{"compound": "Nb₄CuTe₈", "space_group": "F4̄3m, no. 216", "system": "in the unit cell of V₄CuTe₈", "method": "PET-OMat-S (machine-learned potential)", "longitudinal acoustic velocity (polycrystalline average) [km/s]": 3.598, "isotropic aggregate VS [km/s]": 1.423, "Debye temperature from elastic wave velocities [K]": 163.6}
{"compound": "BaAl2SnO6", "space_group": "P4/mmm", "method": "AM05", "calculated electronic band gap [eV]": 0.00}
{"compound": "stannous oxide", "space_group": "Pca2₁, no. 29", "system": "uniaxial [100] strain of +3%", "method": "SCAN+rVV10", "strong optical absorption onset E_onset at 10 μm⁻¹ [eV]": 2.932, "reflectance at 589 nm [%]": 23.95, "index of refraction n for 589 nm light": 2.916, "extinction coefficient κ (λ = 589 nm)": 0.049, "index of refraction n for 193 nm light": 1.539, "extinction coefficient κ (λ = 193 nm)": 1.245, "measured": "unstrained SnO (P4/nmm): refractive index = 2.78 (at 589 nm)"}
{"compound": "Nb₃PdO₈", "space_group": "Cm, no. 8", "method": "SevenNet-0 (machine-learned potential)", "remark": "without LO-TO splitting", "highest optical phonon frequency at Γ [1/cm]": 917}
{"compound": "PdZnO₂", "space_group": "R3̄m, no. 166", "system": "under +5.4% shear between [11̄00] and [0001]", "method": "MACE-MPA-0 (machine-learned potential)", "ΔE vs. the undeformed cell [meV per atom]": 2.912, "stress in shear [GPa]": 1.417}
{"compound": "ordered In₀.₅Ga₀.₅Sb", "space_group": "P4/mmm, no. 123", "system": "uniaxial [110] strain of +1%", "method": "LDA", "cell volume per atom [A^3/atom]": 25.4}
{"compound": "BaAl₂ZrO₆", "space_group": "P2₁/c, no. 14", "system": "ε_biax = +1.2% in the (001) plane", "method": "r2SCAN", "cell volume per atom [A^3/atom]": 13.8}
{"compound": "W₂CoPtSi₂", "space_group": "R3̄m, no. 166", "method": "MACE-MPA-0 (machine-learned potential)", "remark": "doubtful: it relaxed to a cell whose proportions differ from the given one's by over 8%", "C44 [GPa]": 3.64, "Poisson's ratio (Voigt–Reuss–Hill average)": 0.456}
{"compound": "Sr₂FeO₃Cl", "space_group": "P4/nmm, no. 129", "system": "in the unit cell of Ca₂FeO₃Cl", "method": "rev-vdW-DF2", "magnetization M [Bohr magnetons per atom]": 0.59}
{"compound": "C₇H₅NS₅", "space_group": "P1̄, no. 2", "system": "uniaxial [100] strain of -1.5%", "method": "rVV10", "cell volume per atom [A^3/atom]": 13.6}
{"compound": "La₃AgO₆", "space_group": "P2/m, no. 10", "method": "PBEsol0", "calculated electronic band gap [eV]": 3.14}
{"compound": "tetragonal dimolybdenum nitride", "method": "SCAN", "average DOS within approximately ±0.2 eV of the Fermi level [states/eV per atom]": 0.654}
{"compound": "SrAg₂Hg₆", "space_group": "Immm, no. 71", "system": "in the unit cell of SrMg₂Hg₆", "method": "PBEsol", "average nearest-neighbor distance ⟨dNN⟩ [Å]": 2.918, "mean Ag-site bond distance (CN = 10) [Å]": 3.116}
{"compound": "In₅GaAs₂Sb₄", "space_group": "Cm, no. 8", "method": "r2SCAN", "distance from arsenic to the closest atom in its first coordination shell [Å]": 2.493, "longest As–neighbour distance in the first coordination sphere [Å]": 2.701}
{"compound": "Cs3CrO8", "space_group": "I-42m", "method": "revTPSS", "calculated electronic band gap [eV]": 2.04}
{"compound": "C₃H₁₂AlN", "space_group": "R3m, no. 160", "method": "rVV10", "cell volume per atom [A^3/atom]": 9.2}
{"compound": "LaF3", "space_group": "P63/mmc", "method": "r2SCAN", "E_form [eV/atom]": -4.53, "measured": "LaF3 (P-3c1): formation enthalpy = -1699.5 kJ/mol (298 K)"}
{"compound": "BaCu2Se2", "space_group": "Pnma", "system": "+1.2% biaxial strain in the (001) plane", "method": "r2SCAN", "longest Cu–neighbour distance in the first coordination sphere [Å]": 2.777, "perpendicular strain ε⊥ along the (001) normal [%]": -0.806}
{"compound": "TaFeNi2", "space_group": "P4/mmm", "method": "PBEsol+DMFT", "largest screened d-shell local moment in the paramagnetic phase [μ_B]": 0.587, "instantaneous d-shell moment (maximum over sites) [μ_B]": 1.789, "quasiparticle mass enhancement 1/Z": 1.617}
{"compound": "RbScGaF₇", "space_group": "Amm2, no. 38", "method": "PBEsol", "optical transition energy (median) [eV]": 12.32}
{"compound": "RuIr₂AgCu₄", "space_group": "R3̄m, no. 166", "system": "in the unit cell of RuNi₂AgCu₄", "method": "r2SCAN", "average nearest-neighbor distance ⟨dNN⟩ [Å]": 2.497, "mean Ir-site bond distance (CN = 14) [Å]": 2.689}
{"compound": "HfSn2S6", "system": "sheet", "method": "r2SCAN", "orientationally averaged effective hole mass (harmonic average) [mₑ]": 0.398}
{"compound": "NaBaP", "space_group": "F4̄3m, no. 216", "method": "BLYP", "lowest optical phonon frequency at Γ (imaginary shown as negative) [1/cm]": 135.0}
{"compound": "ordered Sn₀.₅₆₂₅Si₀.₄₃₇₅", "space_group": "P3m1, no. 156", "system": "at 4 GPa", "method": "GFN1-xTB (tight binding)", "cell volume per atom [A^3/atom]": 26.3}
{"compound": "Nb₂TiSiC₄", "space_group": "P3m1, no. 156", "method": "r2SCAN", "calculated electronic band gap [eV]": 0.00}
{"compound": "Au2CuSn4", "space_group": "C2/m", "system": "at 1.5 GPa", "method": "r2SCAN", "cell volume per atom [A^3/atom]": 22.1}
{"compound": "hcp ruthenium metal", "space_group": "P6₃/mmc, no. 194", "method": "BEEF-vdW", "average DOS within approximately ±0.2 eV of the Fermi level [states/eV per atom]": 0.880, "average vF [10⁵ m/s]": 6.080}
{"compound": "GaBPAs", "space_group": "R3m, no. 160", "system": "ε_biax = +1.2% in the (0001) plane", "method": "PBEsol", "cell volume per atom [A^3/atom]": 17.1}
{"compound": "Sn3SiC", "space_group": "Cm", "method": "r2SCAN", "density ρ [g/cm^3]": 5.620, "average nearest-neighbor distance ⟨dNN⟩ [Å]": 2.308, "a [Å]": 13.28, "lattice parameter b [Å]": 4.022, "c-axis lattice parameter [Å]": 9.980, "angle β between the conventional lattice vectors a and c [deg]": 118.5}
{"compound": "WSnS₄", "space_group": "Cm, no. 8", "method": "r2SCAN+rVV10", "average DOS within approximately ±0.2 eV of the Fermi level [states/eV per atom]": 0.267}
{"compound": "MnZr₃O₄F₆", "space_group": "Fm3̄m, no. 225", "method": "PBE+U", "magnetization M [Bohr magnetons per atom]": 0.00}
{"compound": "wurtzite-stannite copper cadmium germanium sulfide", "system": "uniaxial [001] strain of -0.8%", "method": "HSE06", "cell volume per atom [A^3/atom]": 20.0, "measured": "unstrained Cu2CdGeS4 (Pmn21): volume = 19.85 Å³/atom (diffraction)"}